DFT results

When the point defect I_{Te} in ordered GeS0.5Se0.25Te0.25 (Pm) (site fraction 1/4) is calculated with r2SCAN+rVV10, the calculated widest gap near the Fermi level is 0.461 eV and the calculated gap between filled and empty levels is 0.000 eV.
We ran PBE+D3 on the (11-20) surface of ZnSnN2 (P-6m2) (5.4 Å film) and found that its work function is 4.57 eV. In experiments on ZnSnN2 (Pna21), the work function is 4.04 eV (film, (001) face, UPS).
When a sheet of Si6As5P is calculated with DFT-PBEsol (remark: doubtful), the ionization energy is 5.40 eV.
When the point defect Br_{Cl} in lanthanum trichloride (P-3) (site fraction 1/18) is calculated with DFT-PBEsol (remark: doubtful: it includes the strain energy of another functional's geometry), the substitution energy is 0.43 eV.
When the (010) GeSi2N4 surface (P21/m) (d_slab = 7.4 Å) is calculated with DFT-HSE06, the calculated band gap is 2.30 eV.
When HfZrGe2O8 (I-4) is calculated with MACE-MPA-0 (machine-learned potential), the elastic constant C44 is 72.73 GPa, the Poisson's ratio (Hill average) is 0.312, the longitudinal speed of sound in a polycrystal is 6.869 km/s, the transverse speed of sound in a polycrystal is 3.591 km/s and the elastic Debye temperature is 542.6 K.
We ran DFT-r2SCAN on Zn3Ag5 (Amm2) and found that its formation energy is -0.02 eV per atom.
We ran DFT (LDA) on Ta3Ti (Cmmm) and found that its density of states within about 0.2 eV of the Fermi level is 1.675 states/eV per atom and its mean Fermi velocity is 3.335 10⁵ m/s.